First-principles data

ordered PbZn2S0.5Se2.5 in P3m1, #156; PET-OMat-S (machine-learned potential); volume 27.3 Å³ per atom
Ti2CoSi2 in P4/mbm; r²SCAN; volume 13.6 Å³ per atom
C6H12AgN2O8 in P-1, #2, at 2 GPa; HSE06+D3(BJ); volume 8.5 Å³ per atom
hcp Al in P63/mmc; HSE; volume 16.4 Å³ per atom [measured: Al (Fm-3m): volume = 16.41 Å³/atom (diffraction)]
HgPd2Ag in Fm-3m, #225; GGA-PBEsol; volume 16.2 Å³ per atom
MoV3S4Se4 in P3m1; r2SCAN+rVV10 (remark: doubtful); volume 19.3 Å³ per atom
Au4In3Sb in I4/mmm, #139; PET-OMat-S (machine-learned potential); volume 23.8 Å³ per atom
GaAs5 in Cc, at 6 GPa; rev-vdW-DF2; volume 19.4 Å³ per atom
phenanthrene (C14H10); rVV10; volume 9.4 Å³ per atom [measured: volume = 10.09 Å³/atom (diffraction)]
α-Bi2O3 in P2_1/c, #14; GGA-PBEsol; volume 16.2 Å³ per atom [measured: volume = 16.51 Å³/atom (diffraction)]
ordered PbMg0.5Cd0.5SnSe3 in C2, #5, -1% biaxial strain in the (010) plane; GGA-PBEsol; volume 25.1 Å³ per atom
Ni5GaP in P4/mmm, #123, -2% biaxial strain in the (100) plane; GGA-PBEsol; volume 10.9 Å³ per atom
Fe3Co3Pt2 in Fmmm, -1.5% biaxial strain in the (010) plane; SevenNet-l3i5 (machine-learned potential); volume 12.3 Å³ per atom
BaZnO2 in P3_121, #152, -1.6% biaxial strain in the (10-10) plane; rigid-ion Morse (force field); volume 16.8 Å³ per atom [measured: unstrained BaZnO2 (P3121): volume = 17.00 Å³/atom (diffraction)]
Au, -2.4% uniaxial strain along [110]; r²SCAN; volume 17.5 Å³ per atom [measured: unstrained Au (Fm-3m): volume = 16.88 Å³/atom (293 K, diffraction)]
Lu2AuCu in Pmc2_1, #26; r²SCAN; volume 21.2 Å³ per atom